Simulation summary

At the DFT (PBEsol) level, As2CdGaPd10 (space group Pmmm, #47) (ε_biax = -0.5% in the (100) plane) shows a density of states within about 0.4 eV of the Fermi level of 0.336 states/eV per atom, an energy relative to the unstrained cell of 0.498 meV/atom and a mean in-plane stress, positive in tension of -1.004 GPa.

According to r2SCAN-L, Cu5Sc (space group F-43m, #216) has a formation energy of -0.16 eV/atom.

At the DFT (PBEsol) level, IrNiZn6 (space group Pmm2, #25) shows a bulk modulus of 147 GPa.

At the DFT (PBEsol) level, BaAl2O4 (space group P6322) (-2.4% biaxial strain in the (0001) plane) (remark: doubtful) shows a hole mass (harmonic mean over directions) of 1.539 m_e.

According to rev-vdW-DF2, AuGaSSe (space group P3m1, #156) has a formation energy of -0.13 eV/atom.

At the r2SCAN meta-GGA level, Al4CeGa2Ir (space group P4/mmm, #123) (pressurized to 6 GPa) shows a change in volume of -4.952 %.

According to PBEsol+SOC, CrRh3 (space group Pm-3m) has a density of states within about 0.2 eV of the Fermi level of 0.920 states/eV per atom, a largest spin moment on one atom of 1.674 μB and a largest orbital moment on one atom, in size of 0.019 μB.

According to HISS, Ti3Al (space group P63/mmc) (+2.4% biaxial strain in the (10-10) plane, other dimensions held) has a calculated band gap of 0.00 eV. Experimentally, unstrained Ti3Al (P63/mmc) has a band gap of 0 eV (metallic, no gap).

At the PET-OMat-S+D3(BJ) (machine-learned potential) level, hexachlorobenzene (C6Cl6) shows a volume of 18.8 Å³/atom.

At the optPBE-vdW level, Ba3FeO9Sn2 (space group P-3m1, #164) (uniaxially strained by -1.6% along [11-20]) shows a volume of 14.0 Å³/atom.

At the AM05 level, CoH6NaRb2 (space group P-3m1, #164) (remark: without LO-TO splitting) shows a highest zone-center phonon frequency of 1739 cm-1.

According to r2SCAN meta-GGA, Ge3Pb (space group P-4m2, #115) has a lowest optical phonon at the zone centre (negative if imaginary) of 44.56 cm⁻¹.

At the PBE0-1/3 level, Mo2S5Te3W2 (space group P3m1, #156) (uniaxially strained by -2.4% along [11-20]) shows a calculated smallest direct gap of 2.319 eV.

At the HSE06+D3(BJ) level, C20H8Cl4N2 (space group P21/c, #14) (pressurized to 1 GPa) shows a calculated smallest direct gap of 0.924 eV.

According to DFT (PBEsol), Cr3Sn (space group Pm-3n) has a Poisson's ratio (Hill average) of 0.308, a longitudinal speed of sound in a polycrystal of 6.336 km/s, a transverse speed of sound in a polycrystal of 3.336 km/s and an elastic Debye temperature of 469.4 K.

At the DFT (PBEsol) level, BiDyO6Sr2 (space group Fm-3m, #225) (pressurized to 4 GPa) shows a lattice constant a of 8.411 Å, a density of 7.173 g/cm³, a mean distance to the nearest neighbour of 2.263 Å and a mean distance from the Sr site to its 12 nearest neighbours of 2.974 Å.

At the DFT (PBEsol) level, Li2MgS2SiTe2 (space group C2, #5) shows a lowest optical phonon at the zone centre (negative if imaginary) of 59.13 cm⁻¹.

At the HISS level, CuPdSc2 (space group Fm-3m, #225) shows a calculated band gap of 0.00 eV.

According to mTASK, Ge2Si7Sn3 (space group P3m1, #156) has a hole mass (harmonic mean over directions) of 0.155 m_e.

According to vdW-DF-C09, Au4GeSb2Sn (space group P2/m, #10) has a density of states within about 0.4 eV of the Fermi level of 0.412 states/eV per atom.

According to rev-vdW-DF2, HfTe6Ti2 (space group P-31m, #162) (ε_biax = -1.2% in the (0001) plane) has a volume of 27.2 Å³/atom.

At the DFT (PBEsol) level, F6NiPb2 (space group P-3m1, #164) shows a net magnetic moment of 0.22 μB/atom.

At the OFR2 level, V5Re6Si (space group Cmmm) (remark: doubtful: it includes the strain energy of another functional's geometry) shows a formation energy of -0.39 eV/atom.

According to r2SCAN+SOC, Be8HfTi3 (space group Fmmm, #69) has a density of states within about 0.4 eV of the Fermi level of 0.568 states/eV per atom.

At the MACE-MPA-0 (machine-learned potential) level, Re4Ta2W (space group C2/m, #12) shows a volume of 15.9 Å³/atom.

At the HSE06 hybrid DFT level, rutile-type O2Zr (space group P42/mnm, #136) shows a calculated smallest direct gap of 5.284 eV and an energy relative to the Pbcn structure of 15.43 meV/atom. Experimentally, O2Zr (monoclinic, P21/c) has a smallest direct gap of 5.3 eV (electron energy loss spectroscopy).

At the DFT (PBEsol) level, IrLu2Ru (space group Fm-3m, #225) shows a bulk modulus of 154 GPa.

According to HSE06 hybrid DFT, AlGa4N8ScY2 (space group Amm2, #38) (uniaxially strained by -3% along [001]) has a lattice constant a of 6.904 Å, a lattice constant b of 6.819 Å, a lattice constant c of 8.825 Å, a density of 5.121 g/cm³, a mean distance to the nearest neighbour of 1.982 Å and a shortest distance from Sc to its first shell of neighbours of 2.027 Å.

At the DFT (PBEsol) level, O6SbYZn2 (space group R3, #146) shows an elastic constant C33 of 196.8 GPa, an elastic constant C44 of 64.39 GPa, a Poisson's ratio (Hill average) of 0.317, a longitudinal speed of sound in a polycrystal of 6.216 km/s, a transverse speed of sound in a polycrystal of 3.218 km/s and an elastic Debye temperature of 470.2 K.

According to PET-OMat-S (machine-learned potential), HfTi4C5 (space group R-3m) has a bulk modulus of 241 GPa.

According to N12, Ca2LiO6Ru (space group I4/m, #87) has a formation energy of -1.79 eV/atom.

According to PET-OMat-S (machine-learned potential), O8RbS2V (space group C2/m, #12) has a volume of 15.5 Å³/atom.